Simulation summary

According to BLYP, layered lithium cobalt dioxide has a volume of 9 Å³/atom. As measured, LiCoO2 (R-3m) has a volume of 8.06 Å³/atom (diffraction).
According to r2SCAN meta-GGA, hexagonal tungsten mononitride in P6_3mc, No. 186 has a density of 14.07 g/cm³, an average nearest-neighbor distance of 1.993 Å, a length of lattice vector a of 2.896 Å, a cell length c of 6.430 Å and an average of the 4 shortest interatomic distances from the W site of 2.052 Å. As measured, WN (hexagonal, P-6m2) has a density of 15940 kg/m³.
According to HSE03, a 2D form of HfSSe has a CBM depth below vacuum of 4.9 eV.
At the PBE+rVV10L level, trigonal Mo2S2SeTe in P3m1, No. 156 (+1% biaxial strain in the (0001) plane, other dimensions held) shows a theoretical Eg^dir of 1.089 eV.
According to DFT (PBEsol), tetragonal ordered InP0.125As0.875 in I-42m, No. 121 (+1.5% biaxial strain in the (110) plane, other dimensions held) has a theoretical electronic band gap of 0.0 eV.
At the PET-MAD-S 1.6 (machine-learned potential) level, tetragonal GaIn2BaNaP4 in P-42m, No. 111 (-1.5% uniaxial strain along [001]) shows a strain energy per atom of 0.701 meV per atom and a longitudinal stress in uniaxial tension (+) or compression (−) of -0.513 GPa.
According to PBE0@PBE, monoclinic B2Nb2SO7 in Cm, No. 8 has a theoretical Eg^dir of 3.227 eV.
At the r2SCAN+rVV10 level, rhombohedral rhenium(VI) chloride in R-3, No. 148 shows a length of lattice vector a of 5.930 Å, a cell length c of 16.24 Å, a density of 4.018 g/cm³, an average nearest-neighbor distance of 2.284 Å, a shortest Re–X distance (X in the first shell) of 2.284 Å and a longest Re bond length in the first coordination shell of 2.284 Å.
According to PET-MAD-S 1.6 (machine-learned potential), wurtzite MgTe in P63mc (-3% biaxial strain in the (10-10) plane) has a volume of 33 Å³/atom. In the lab, unstrained MgTe (P63mc) shows a volume of 32.42 Å³/atom (diffraction).
At the SevenNet-0 (machine-learned potential) level, orthorhombic TiSi2O6 in C222, No. 21 shows a lowest q = 0 optical phonon frequency ν_opt (minus sign if imaginary) of -28.18 cm^-1.
At the PET-OMAD-S (machine-learned potential) level, monoclinic GeBiGaTe4 in P2, No. 3 shows a compression modulus of 24 GPa.
At the SevenNet-l3i5 (machine-learned potential) level, tetragonal NbTa3HfC5 in I4mm, No. 107 shows a stiffness matrix element C44 of 125.4 GPa.
According to WC, SbRuO3 in R3c (remark: doubtful: it includes the strain energy of another functional's geometry) has an E_f of -1.0 eV/atom.
According to DFT (PBE), hexagonal Al9Fe2Ba in P6/mmm, No. 191 (-1.5% biaxial strain in the (0001) plane) has a lattice strain perpendicular to the (0001) planes of 1.199 %.
At the optB88-vdW level, SnSeTe in P3m1 shows a DOS within ~0.2 eV of EF of 0.597 states/eV per atom and an average vF of 6.537 10⁵ m/s.
At the AM05 level, a 2D form of B2PN (+1.5% biaxial strain in its plane) shows a theoretical Eg^dir of 1.925 eV.
At the PBE+D4 level, orthorhombic elemental selenium in Pmc2_1, No. 26 (at 4 GPa) (remark: doubtful) shows a DOS within ~0.2 eV of EF of 0.438 states/eV per atom, an average vF of 12.66 10⁵ m/s and an enthalpy difference with respect to the P3221 structure of 46.32 meV per atom.
At the PET-OMAD-S (machine-learned potential) level, trigonal InGa2SbBi2 in P3m1, No. 156 (+1.5% biaxial strain in the (0001) plane) shows a volume of 33 Å³/atom.
At the DFT (PBEsol) level, rutile germanium(IV) oxide in P4_2/mnm, No. 136 (at 9 GPa) shows a volumetric change of -3.560 %.
At the PBE+D3(BJ) level, hexagonal CdK6Te4 in P6_3mc, No. 186 (remark: doubtful: it includes the strain energy of another functional's geometry) shows an E_f of -1.0 eV/atom.
At the DFT (PBE) level, tetragonal In6Fe4Ho in I-42m, No. 121 shows a length of lattice vector a of 6.804 Å and a cell length c of 9.787 Å.
At the MACE-MPA-0+D3(BJ) (machine-learned potential) level, cubic Al2CdTe4 in Fd-3m, No. 227 shows an arithmetic mean of the Voigt and Reuss shear moduli of 16.47 GPa, an isotropic Young's modulus in the Voigt–Reuss–Hill (VRH) scheme of 44.78 GPa, a stiffness matrix element C11 of 63.03 GPa, a stiffness matrix element C12 of 48.01 GPa, a stiffness matrix element C44 of 27.66 GPa and a VRH Poisson's ratio of 0.359.
At the DFT (PBEsol) level, monoclinic ordered InAs0.75Sb0.25 in Cm, No. 8 shows a shortest In–X distance (X in the first shell) of 2.619 Å and a longest In bond length in the first coordination shell of 2.806 Å.
At the PBE+U level, cubic Sn4Mn3CaO12 in Im-3, No. 204 shows a volume of 12 Å³/atom.